formula; symmetry; experiment; theory; result
Na2(BH4)Cl; I41/a; -; HSE; calculated least direct gap 7.48 eV
Cs3GeO2F3; I4cm; -; HSE; "calculated least direct gap 5.52 eV; density 4.43 g/cm³"
Cs3AsS4 (cesium tetrathioarsenate); Pnma; -; HSE; calculated least direct gap 3.47 eV
yttrium bismuth scandium oxide (Y2BiScO6); R-3; -; r²SCAN; calculated least direct gap 3.59 eV
Ca3P2 (tricalcium diphosphide); C2/m; -; HSE; calculated least direct gap 2.58 eV
Ruddlesden-Popper distrontium titanate; I4/mmm; -; HSE; calculated least direct gap 3.71 eV
Ra2Ba2O(O2)3; Pmma; -; HSE; calculated least direct gap 3.98 eV
Ga4GeSb2Se; I-42m; -; HSE; "calculated least direct gap 0.72 eV; calculated band gap with spin-orbit coupling 0.52 eV"
AlTiGeO4(AsO4); P31; -; HSE; "calculated least direct gap 5.74 eV; calculated band gap with spin-orbit coupling 5.71 eV; density 3.21 g/cm³; energy above competing phases 55 meV/atom"
Zn3B2N4; R-3m; -; HSE; "calculated least direct gap 2.96 eV; density 4.00 g/cm³; energy above competing phases 275 meV/atom"
Cs2NaTlF6; Fm-3m; -; HSE; "calculated least direct gap 5.72 eV; calculated band gap with spin-orbit coupling 5.70 eV"
titanium tin oxide (TiSn2O4); P42/mbc; optical gap 1.5 eV (roughly, the onset of the photovoltage, at an unstated temperature, by surface photovoltage spectroscopy, on a powder); r²SCAN; calculated least direct gap 1.28 eV
MgGe(BO3)2; R-3; -; HSE; "calculated least direct gap 6.75 eV; calculated band gap with spin-orbit coupling 6.59 eV"
cadmium zinc beryllium selenide (Cd2ZnBeSe4); Pmn21; -; HSE; "calculated least direct gap 2.19 eV; calculated band gap with spin-orbit coupling 2.11 eV"
Li4Mg2GeSe2; I-4m2; -; r2SCANh; "calculated least direct gap 1.79 eV; calculated band gap with spin-orbit coupling 1.31 eV; density 2.90 g/cm³; energy above competing phases 90 meV/atom"
Mn3O4; I41/amd; density 4.8 g/cm³ (hausmannite); HSE; "calculated least direct gap 2.95 eV; density 4.83 g/cm³; energy above competing phases -70 meV/atom"
Si7C3O2N4; Cmc21; -; HSE; calculated least direct gap 5.19 eV
Ba7Bi4Al4O7; P-31c; -; r²SCAN; calculated least direct gap 1.44 eV
BaPbScTaO6; R3m; -; r²SCAN; calculated least direct gap 3.77 eV
Na8Li2H(CH3)(CN2)4; P-1; -; HSE; calculated least direct gap 4.96 eV
barium zirconium oxide (Ba6ZrO8); Fm-3m; -; HSE; calculated least direct gap 4.00 eV
Mg4Se3S; Cmmm; -; HSE; "calculated least direct gap 2.79 eV; calculated band gap with spin-orbit coupling 2.60 eV"
potassium molybdenum oxide (K6Mo2O9); P-3m1; -; HSE; calculated least direct gap 2.86 eV
Y2Ti2Si2O11; P21/c; -; r²SCAN; "calculated least direct gap 2.48 eV; calculated band gap with spin-orbit coupling 2.47 eV"
VBO4; I41/amd; -; HSE; calculated least direct gap 2.43 eV
cesium lead chloride (Cs3PbCl7); P4/mbm; -; HSE; calculated least direct gap 2.04 eV
magnesium zinc oxide (Mg2ZnO3); Cmcm; -; HSE; "calculated least direct gap 5.24 eV; density 4.75 g/cm³; energy above competing phases 40 meV/atom"
SiP2O7NH3; P3; -; HSE; calculated least direct gap 7.91 eV
TlVO3 (thallium(I) metavanadate); Pbcm; -; HSE; "calculated least direct gap 4.08 eV; calculated band gap with spin-orbit coupling 3.99 eV"
wolframite-type ScTaO4; P2/c; -; HSE; calculated least direct gap 5.84 eV
Gd2O3 (gadolinium sesquioxide); R-3m; Gd2O3 (C2/m): optical gap 5.1 eV (roughly, at an unstated temperature, by electron energy-loss spectroscopy, on a thinned polycrystal); HSE; calculated least direct gap 5.13 eV
Zn2PdO4; Cmmm; -; HSE; "calculated least direct gap 3.42 eV; calculated band gap with spin-orbit coupling 2.87 eV; density 6.39 g/cm³; energy above competing phases 79 meV/atom"